Calculated properties

We ran DSH on BiI6In2Na (space group R3) and found that its theoretical widest gap near the Fermi level is 3.124 eV and its theoretical gap between filled and empty levels is 3.124 eV.
We ran r²SCAN on a neutral Ru antisite on the Zr site (Ru_Zr) in Ga3RuZr2 (space group P6_3/mmc) (pure-element reservoirs, 36-atom supercell) and found that its defect formation energy is 0.6 eV.
When AsNb2Ta (space group I-4) is calculated with optB88-vdW, the density of states within about 0.4 eV of the Fermi level is 0.700 states/eV per atom.
When substitutional Na on the Hf site (Na_Hf) in rock-salt CHf (site fraction 1/16) is calculated with r²SCAN+SOC, the density of states within about 0.4 eV of the Fermi level is 0.238 states/eV per atom.
When the (100) surface of La5NS4 (space group I4/mmm) (8.1 Å film) is calculated with WC (remark: doubtful), the density of states within about 0.2 eV of the Fermi level is 0.468 states/eV per atom.
When P substituting for S (3-fold site) in NaH2S2O4 (space group C2) (1 in 8) is calculated with DSH (remark: doubtful), the theoretical widest gap near the Fermi level is 3.893 eV.
We ran GGA-PBEsol on the (0001) facet of AgMg4Pt2 (space group R-3m) (14.2 Å thick) and found that its surface energy is 1.0 J/m2.
We ran r²SCAN on the (0001) facet of C2V3 (space group R-3c) (4.6 Å thick) and found that its work function is 5.3 eV.
We ran HSE06+D3 on In4SSe3 (space group Pm) and found that its lattice constant a is 8.818 Å, its lattice constant b is 3.989 Å, its lattice constant c is 13.82 Å, its density is 5.153 g/cm³, its mean distance to the nearest neighbour is 2.600 Å and its β of the conventional cell is 105.0 °.
We ran GGA-PBEsol on Be substituting for Si (site 1 of 5) in SiC (space group P3m1) (5% Be) and found that its reflectance at 589 nm is 15.91 %, its refractive index at 589 nm is 2.322, its extinction coefficient at 589 nm is 0.101, its refractive index at 193 nm is 3.881 and its extinction coefficient at 193 nm is 1.993.
In experiments on undoped Bi2Se2Te (alloy, R-3m), the band gap is 0.25 eV (ARPES at 10-80 K). We ran HSE06+D3(BJ) on substitutional Zn on the Bi site (Zn_Bi) in skippenite (Bi2Se2Te) (site fraction 1/14) (remark: doubtful: the k-mesh, or the interpolation on it, may be too coarse) and found that its theoretical widest gap near the Fermi level is 1.348 eV.
When a sheet of Mo5S3Se7 (space group Cm) (2 layers) is calculated with HISS+SOC, the theoretical band gap is 1.7 eV.
We ran HSE on the (10-10) facet of Ir2Mg (space group P6_3/mmc) (4.5 Å thick) and found that its theoretical band gap is 0.0 eV.
When InPt2Sn3Sr2 (space group P1) is calculated with PET-MAD-S 1.6 (machine-learned potential), the volume is 25 Å³/atom.
When Mn substituting for Fe in H2FePO5 (space group C2/c) (1 in 4) is calculated with HSE12 (remark: not the ground state), the theoretical widest gap near the Fermi level is 4.229 eV, the theoretical gap between filled and empty levels is 4.229 eV, the net spin moment of the cell is 19 μB and the largest spin moment on one atom is 4.233 μB.
We ran rVV10 on an atomically thin sheet of Bi4GeSnTe8 (space group P2/m) (1 layer thick) and found that its ionization energy is 5.2 eV.